compound & space group & system & expt. & method & remark & result \\
\hline
Al$_{2}$Ga & Cmcm & - & - & GGA-PBE & - & electronic density of states near the Fermi level (within about 0.2 eV) 0.411 states/eV per atom \\
SeSn$_{4}$Te$_{3}$ & R3m & - & - & GGA-PBE & - & average volume per atom 33.0 Å^3/atom \\
CrNbN2 & P-6m2 & - & - & GGA-PBEsol & - & crystallographic density D$_{x}$ 7.660 g/cm³; mean nearest-neighbor separation 2.091 Å; a-axis lattice constant 2.828 Å; cell parameter along the c axis 5.412 Å; ⟨d$_{NN}$⟩ (Cr site, 6-fold coordination) 2.059 Å \\
LiCuTi4S8 & F-43m & +2% uniaxial strain along [111], other dimensions held & - & GGA-PBE & - & mean nearest-neighbor separation 2.355 Å; d$_{min}$(Cu–first shell) 2.290 Å; maximum first-shell Cu–neighbour separation r$_{max}$ 2.300 Å \\
Al$_{4}$AsP$_{3}$ & Amm2 & +2.4% strain along the [010] axis, no transverse cell relaxation & - & GGA-PBEsol & doubtful & mean high-frequency relative permittivity 8.662; directionally averaged long-wavelength refractive index 2.943 \\
InN$_{4}$Sc$_{3}$ & P2$_{1}$/m & - & - & GGA-PBE & - & heat of formation -1.33 eV per atom \\
lanthanum niobate & I4$_{1}$/a & +1% biaxial strain parallel to (001) & unstrained LaNbO4 (monoclinic fergusonite, C2/c): band gap = 4.35 eV (powder, UV-vis diffuse reflectance) & GGA-PBE & - & theoretical band gap E$_{g}$ 4.13 eV \\
Mo$_{3}$W$_{2}$ & C2/m & +1.5% strain along the [100] axis, no transverse cell relaxation & - & GGA-PBEsol & - & theoretical band gap E$_{g}$ 0.00 eV \\
Br$_{2}$CoS$_{2}$V & - & nanosheet & - & PBE+U & - & magnetization M 0.33 Bohr magnetons per atom \\
HfTe2 & P-3m1 & - & - & r2SCAN+rVV10 & - & heat of formation -0.98 eV per atom \\
C$_{2}$MnNiO$_{6}$ & R-3 & - & - & GGA-PBEsol & without LO-TO splitting & highest-frequency Γ mode without LO–TO splitting 1402 cm-1 \\
Ge2SSe & Pmc21 & +1.5% biaxial strain in the (001) plane & - & rev-vdW-DF2 & - & maximum first-shell S–neighbour separation r$_{max}$ 2.506 Å; ε$_{⊥}$ (normal to the (001) plane) -0.630 % \\
cubic perovskite lead metastannate & - & pressure: 6 GPa & PbSnO3 (Fd-3m) at ambient pressure: volume = 15.39 Å³/atom (diffraction) & SevenNet-l3i5 (machine-learned potential) & - & average volume per atom 13.5 Å^3/atom \\
FeNi$_{6}$Pt & P4/mmm & [100], [001] shear strain component = +2.25% & - & DFT-LDA & - & theoretical band gap E$_{g}$ 0.00 eV \\
MgZnO2 & C2/m & - & MgZnO2 (alloy, P63mc): band gap = 4.5 eV (film) & r²SCAN & - & theoretical lowest direct bandgap 3.146 eV \\
As$_{3}$Hg$_{2}$I & C2/c & - & - & GGA-PBE & doubtful & hole effective mass (harmonic mean over directions) 0.712 m0 \\
AlAsLuMn$_{2}$ & I4mm & - & - & GGA-PBEsol & - & magnetization M 0.76 Bohr magnetons per atom \\
WMoSe2Te2 & P3m1 & - & - & GLLB-SC & - & hole effective mass (harmonic mean over directions) 1.055 m0 \\
CsCdF2I & Pmmm & +1% biaxial strain in the (001) plane & - & PBE+D3(BJ) & - & average volume per atom 27.6 Å^3/atom \\
Sc2InAlO6 & R3 & - & - & SevenNet-0 (machine-learned potential) & - & average volume per atom 11.4 Å^3/atom \\
gadolinium mononitride & Fm-3m & (110) plane strained biaxially by +1%, remaining dimensions unchanged & unstrained GdN (Fm-3m): saturation moment per atom = 3.5 μB & r2SCAN+D3(BJ) & - & magnetization M 3.50 Bohr magnetons per atom \\
Ba$_{2}$CaO$_{9}$Ti$_{3}$ & P4/mmm & - & - & GGA-PBE & doubtful & hole effective mass (harmonic mean over directions) 1.199 m0 \\
MnRhNiGe & F-43m & - & - & revPBE & - & theoretical band gap E$_{g}$ 0.00 eV \\
Mg$_{8}$S$_{3}$Se$_{5}$ & R3m & - & - & DFT-LDA & - & theoretical lowest direct bandgap 2.657 eV \\
NiPd$_{3}$Ru$_{2}$Si$_{3}$ & Pm & - & - & DFT-LDA & - & theoretical band gap E$_{g}$ 0.00 eV \\
N$_{3}$Nb$_{2}$Zr & Immm & +2.4% biaxial strain parallel to (100) & - & PET-OMat-S (machine-learned potential) & - & average volume per atom 11.7 Å^3/atom \\
MgSc & Pm-3m & constrained to the ScAg lattice & - & r2SCAN+SOC & - & electronic density of states near the Fermi level (within about 0.2 eV) 1.014 states/eV per atom; average v$_{F}$ 3.718 10⁵ m/s \\
Al$_{4}$As$_{2}$PSb & Amm2 & - & - & GFN1-xTB (tight binding) & without LO-TO splitting & highest-frequency Γ mode without LO–TO splitting 394 cm-1 \\
Zn4Te3S & P-43m & -2.4% biaxial strain in the (001) plane & - & PET-OMAD-S (machine-learned potential) & - & average volume per atom 25.1 Å^3/atom \\
Hf3NbO8 & P-4m2 & - & - & SevenNet-0 (machine-learned potential) & - & average volume per atom 11.2 Å^3/atom \\
CaMn4O7 & C2/c & - & - & PBE+U & - & a-axis lattice constant 14.16 Å; unit-cell parameter b 10.04 Å; cell parameter along the c axis 5.434 Å; lattice angle β of the conventional cell 111.2 ° \\
titanium aluminide & P-6m2 & +3% biaxial strain parallel to (0001) & - & r²SCAN & without LO-TO splitting & highest-frequency Γ mode without LO–TO splitting 356 cm-1 \\